Calculated properties

Q: What does PBEsol+DMFT give for Ru2AgCu3 in Pm?
A: The calculated energy band gap is 0.00 eV.

Task: estimate the HISS result for the (110) surface of MgRuNiGa in F-43m (8.4 Å film).
Answer: calculated energy band gap 0.00 eV

Q: What does DFT-r2SCAN give for CrMn2Ga intermetallic in No. 123 (remark: doubtful)?
A: The calculated energy band gap is 0.00 eV.

Q: What does HSE12s give for the (100) surface plane of Ag7Cu2 intermetallic in No. 12 (17.3 Å film)?
A: The calculated energy band gap is 0.00 eV.

Task: estimate the HISS result for Ni3Sb2As2(010) surface in No. 14 (9.5 Å film).
Answer: calculated energy band gap 0.00 eV

Q: What does DFT-HSE06 give for Be3CdS4 in P-43m?
A: The calculated energy band gap is 4.17 eV.

Q: What does DFT-HSE06 give for BaSr3Ca4Sn4 intermetallic in No. 6?
A: The calculated energy band gap is 0.67 eV.

Q: What does DFT-HSE06 give for the (110) surface plane of potassium sodium zinc fluoride (K2NaZnF6) in No. 225 (11.7 Å film)?
A: The calculated energy band gap is 0.00 eV.

Q: What does CAM-B3LYP give for magnesium cadmium tin oxide (MgCdSn2O6) in No. 146?
A: The calculated energy band gap is 6.59 eV.

Q: What does DFT-PBEsol give for BaMg2N2O8 in No. 147?
A: The calculated energy band gap is 4.68 eV.

Task: estimate the r2SCAN+SOC result for the (010) surface of In4Sn5 in C2/m (7.2 Å film).
Answer: calculated energy band gap 0.00 eV

Q: What does OFR2 give for ordered YTe0.5Se0.5 in No. 194?
A: The calculated energy band gap is 0.00 eV.

Q: What does HISS give for CoS2Cl2 in No. 12?
A: The calculated energy band gap is 1.83 eV.

Q: What does HISS give for TiNiSb in F-43m?
A: The calculated energy band gap is 0.00 eV.

Task: estimate the WC result for the (110) surface plane of BaAu2InSn intermetallic in No. 129 (4.9 Å film).
Answer: calculated energy band gap 0.00 eV

Task: estimate the r2SCAN+rVV10 result for ordered W0.8Mo0.2Si2 in No. 12.
Answer: calculated energy band gap 0.00 eV

Task: estimate the DFT-HSE06 result for cadmium selenide (CdSe) in No. 136.
Answer: calculated energy band gap 1.68 eV
In the lab, CdSe (wurtzite, P63mc) shows a band gap of 1.73 eV (at Γ).

Task: estimate the HSEsol result for BaCaZnAs2 in Cmc21.
Answer: calculated energy band gap 1.00 eV

Task: estimate the DFT-r2SCAN result for Sc3Rh2 intermetallic in No. 164.
Answer: calculated energy band gap 0.00 eV

Q: What does DFT-HSE06 give for Co2Pt3NiCuAu in No. 2?
A: The calculated energy band gap is 0.00 eV.

Task: estimate the BLYP result for the (010) surface plane of rubidium vanadium oxide (RbVO3) in No. 57 (22.6 Å film).
Answer: calculated energy band gap 2.80 eV
Experimentally, bulk RbVO3 (Pbcm) has a band gap of 3.1 eV (powder, 295 K, diffuse reflectance).

Task: estimate the WC result for Na3BaSr2AsSb2 in Amm2.
Answer: calculated energy band gap 0.93 eV

Q: What does DFT-HSE06 give for the (001) surface plane of strontium magnesium germanide (SrMgGe3) in No. 63 (6.1 Å film)?
A: The calculated energy band gap is 0.00 eV.

Task: estimate the HSE06+D3(BJ) result for WSSe in No. 187.
Answer: calculated energy band gap 1.18 eV
Measurements on WSSe (P3m1) find an optical gap of 1.89 eV (film, 1 layer, 4 K, reflectance contrast and photoluminescence).